2H-TaTe2 [P63/mmc] | rVV10 | density of states N(E) averaged over approximately EF ± 0.2 eV: 0.996 states/eV per atom | energy difference ΔE with respect to the octahedral 1T phase: -3.71 meV atom⁻¹
Nb3Al [P4/mmm, no. 123] | DFT (r2SCAN) | bulk modulus B: 165 GPa; vs expt.: Nb3Al (Pm-3n): bulk modulus 177 GPa (powder)
AlAsSiS [P3m1, no. 156], biaxial ε∥ = +0.5%, (0001) plane | HSE06+D3 | electron effective mass: 0.56 m_e
Pb4CdSe5 [I4/mmm, no. 139] | BLYP | V/N: 31.5 Å3/atom
V2Fe3Al [P4/mmm, no. 123] | WC | V/N: 11.5 Å3/atom
Kr [Im-3m, no. 229] | rMS-RPBEl (remark: doubtful) | orientationally averaged effective hole mass (harmonic average): 3.272 m_e
NbVMo4 [P21/m, no. 11], biaxial ε∥ = -1.2%, (001) plane | DFT (PBEsol) | V/N: 15.1 Å3/atom
MgGaF5 [C2/c, no. 15] | hybrid DFT (HSE06) | V/N: 12.0 Å3/atom
SrCaLa2Ag2S6 [Pm, no. 6] | MACE-MPA-0 (machine-learned potential) | E_f: -1.62 eV per atom
RuCo3Si8 [Cmmm] | PET-OMat-S (machine-learned potential) | V/N: 13.6 Å3/atom
Co2Ni3Pd3 [P2/m] | EAM (force field) | V/N: 12.7 Å3/atom
LiAgC2 [P-6m2, no. 187], +3% equibiaxial strain in (0001), other strain components zero | DFT (PBEsol) | electron effective mass: 0.33 m_e